Formula & Space group & Case & Functional & Result & observed \\
\hline
MoPdP8 & No. 163 & - & r²SCAN & volumetric mass density 4.83 g/cc; E_compound − E_competing phases 34 meV per atom; cohesive energy 3.99 eV per atom; total DOS at the Fermi energy 0.08 per eV per atom & - \\
Li6AsTeI & No. 63 & - & r2SCAN+rVV10 & volumetric mass density 3.15 g/cc; E_compound − E_competing phases 27 meV per atom; cohesive energy 2.89 eV per atom & - \\
c-Zr3N4 & No. 220 & compare: structure & RPBE & RPBE equilibrium volume 11.40 Å3/atom; energy of formation E_f at the RPBE level -1.292 eV per atom & volume = 10.94 Å³/atom (diffraction) \\
NbNSe & No. 59 & - & r²SCAN & total magnetic moment per atom 0.00 μ_B/atom & - \\
BaY2MnS5 & No. 140 & - & r²SCAN & maximum atomic magnetic moment μ_max 3.99 Bohr magnetons; net magnetization 0.00 T; energy change from FM to the most stable non-FM ordering -30 meV per magnetic atom & - \\
Mg4RhAu & I4/mcm & - & PBE & volumetric mass density 5.55 g/cc; cohesive energy 2.89 eV per atom; total DOS at the Fermi energy 0.38 per eV per atom & - \\
KVMoF6 & No. 47 & - & r2SCAN+rVV10 & volumetric mass density 3.63 g/cc; E_compound − E_competing phases 99 meV per atom; cohesive energy 4.78 eV per atom & - \\
Rb2Fe4O7 & No. 162 & - & r²SCAN & cell volume per atom 12.7 Å3/atom & - \\